First-principles data

| compound | symmetry | system | method | remark | electron work function [eV] | observed |
|---|---|---|---|---|---|---|
| CsCl-type NiAl | - | (110) surface plane, film 10.2 angstroms in thickness | PBE | - | 4.8 | work function = 4.81 eV (CsCl structure (B2), (110) face, photoemission low-energy cutoff) |
| NiSi | Pmmn | (001) surface plane, film 14.0 angstroms in thickness | rVV10 | - | 4.6 | NiSi (Pnma): work function = 4.82 eV |
| D022 TiAl3 | - | (100) surface plane, film 3.8 angstroms in thickness | WC | - | 4.2 | - |
| Co2GeSi | P2_1 | (001) surface plane, film 17.8 angstroms in thickness | LDA | - | 4.8 | - |
| PbSi2Ge3 | Imm2 | (010) surface, 6.1 Å film | AM05 | - | 5.2 | - |
| NbFeZn2 | P4/mmm | (110) surface plane, film 5.8 angstroms in thickness | PBE | - | 4.2 | - |
| Hf2NbN3 | Cmcm | (001) surface plane, film 8.9 angstroms in thickness | PBEsol | - | 2.5 | - |
| BaCu2S2 | I4/mmm | (100) surface plane, film 5.8 angstroms in thickness | rSCAN | - | 3.6 | - |
| TaNbP2 | Imm2 | (100) surface plane, film 8.3 angstroms in thickness | PBE | - | 4.3 | - |
| NiPb3P4 | I-42m | (100) surface plane, film 11.9 angstroms in thickness | PBE | - | 4.2 | - |
| IrAsI | P3m1 | sheet, 3 layers | PBE+D3(BJ) | doubtful | 4.3 | - |
| FeCoNi | Imm2 | (010) surface, 8.8 Å film | r²SCAN | - | 4.5 | - |
| NbAs2 | C2/m | (110) surface, 9.3 Å film | PBE | - | 4.9 | - |
| CdGeSe3 | R3m | isolated sheet, 2-layer | optB86b-vdW | doubtful | 6.4 | - |
| WMoTe4 | Pmn2_1 | isolated sheet, 3-layer | r²SCAN | - | 4.5 | - |
| Ti4SiPd | P-6m2 | (11-20) surface plane, film 9.0 angstroms in thickness | PW91 | - | 3.7 | - |
| beta-SbO2 | C2/c | (001) surface, 14.3 Å film | rev-vdW-DF2 | - | 6.5 | - |
| tetragonal rutile VO2 | - | (100) surface plane, film 11.3 angstroms in thickness | r²SCAN | - | 5.7 | VO2 (P21/c): work function = 4.81 eV |
| Ru4Co3 | R-3m | (11-20) surface plane, film 5.2 angstroms in thickness | PBEsol | - | 4.6 | - |
| ZrP2 | Pnma | (010) surface plane, film 5.2 angstroms in thickness | LDA | - | 4.5 | - |
| Pd2GeSi | Pmn2_1 | (100) surface plane, film 3.5 angstroms in thickness | revPBE | - | 4.5 | - |
| CoNiGeSi | P2_1/m | (001) surface plane, film 11.7 angstroms in thickness | PBE | - | 4.5 | - |
| PtPd | C2/m | (100) surface, 13.7 Å film | PBE | - | 5.5 | - |
| CoNiTe4 | P-3m1 | (10-10) surface plane, film 10.0 angstroms in thickness | PBE | - | 4.7 | - |
| WSe2 | - | arsenic at the selenium position in a sheet, on 1 of 24 sublattice sites | PBEsol | doubtful: the k-mesh, or the interpolation on it, may be too coarse | 5.2 | - |
| Re2CrMoO12 | - | isolated sheet | RPBE | doubtful | 6.6 | - |
| AuCuSn2 | P-3m1 | (11-20) surface, 4.2 Å film | PBE | - | 4.3 | - |
| SnGeBi4Te8 | Cm | isolated sheet, 2-layer | LDA | doubtful | 5.3 | - |
| B2 ScRu | - | (110) surface plane, film 18.2 angstroms in thickness | PBEsol | - | 3.7 | - |
| HfPtS2Te2 | Pm | isolated sheet, 2-layer | LDA | doubtful | 4.8 | - |
| La3Sc | - | (0001) film, about 8 Å thick | PBE | - | 2.5 | - |
| FePt2Ni | P4/mmm | (110) surface plane, film 5.8 angstroms in thickness | PBE | - | 5.1 | - |